We ran N12 on Al5Co2Sc [I4/mmm, #139] and found that its density of states within about 0.2 eV of the Fermi energy is 0.559 states/eV per atom.
We ran rMGGAC on gurimite (V2Ba3O8) (uniaxial strain ∥ [1-100]: +1%) (remark: doubtful: the differences between the cells may be largely numerical noise or rounding) and found that its optical absorption threshold at 10 per micron is 4.709 eV, its optical reflectance for 589 nm light is 12.11 %, its n(589 nm) is 2.067, its n(193 nm) is 1.988 and its extinction coefficient k at 193 nm is 0.955.
When VTiZrN3 [P3m1, #156] (ε_biax = -1.5% in the (11-20) plane) is calculated with DFT-LDA, the density of states within about 0.2 eV of the Fermi energy is 0.490 states/eV per atom, the ΔE vs. the undeformed cell is 8.261 meV/atom and the mean biaxial stress (tension positive) is -9.246 GPa.
We ran DFT-LDA on Cu2Ag2Pt3 [C2/m, #12] and found that its calculated VBM–CBM gap is 0.00 eV.
When RuNbO4 [Cmmm, #65] is calculated with DFT (PBEsol), the density of states within about 0.2 eV of the Fermi energy is 0.703 states/eV per atom.
We ran DFT (r2SCAN) on CrCo5 [Cmmm] (on the lattice of CrRh5) and found that its density of states within about 0.2 eV of the Fermi energy is 0.949 states/eV per atom, its spin polarization near the Fermi level is -31.87 % and its maximum spin magnetic moment on a single atom is 3.205 μB.
When C20H10F8O4 [P-1, #2] is calculated with r2SCAN+D3(BJ) (remark: doubtful: it includes the strain energy of another functional's geometry), the enthalpy of formation is -0.57 eV per atom.
Measurements on unstrained TiO2 (brookite, Pbca) find a band gap of 3.2 eV (direct). We ran GFN1-xTB (tight binding) on brookite (TiO2) (+1.5% strain along [100], no Poisson relaxation) and found that its calculated minimum direct band gap is 2.124 eV.
When SnCr7 [I4/mmm, #139] is calculated with SOGGA (remark: doubtful: it includes the strain energy of another functional's geometry), the enthalpy of formation is 0.13 eV per atom.
When CoPd2Y2 [Immm, #71] (external pressure of 15 GPa) is calculated with DFT (PBEsol), the density of states within about 0.2 eV of the Fermi energy is 0.841 states/eV per atom.
We ran DFT (PBEsol) on Ba6K3SbAs2O3 [C2/m, #12] and found that its enthalpy of formation is -1.51 eV per atom.
Measurements on H3PO4 (P212121) at ambient pressure find a volume of 8.30 Å³/atom (295 K, diffraction). When H3PO4 [Cm, #8] (external pressure of 2 GPa) is calculated with r2SCAN+D3(BJ), the cell volume per atom is 8.1 A^3/atom.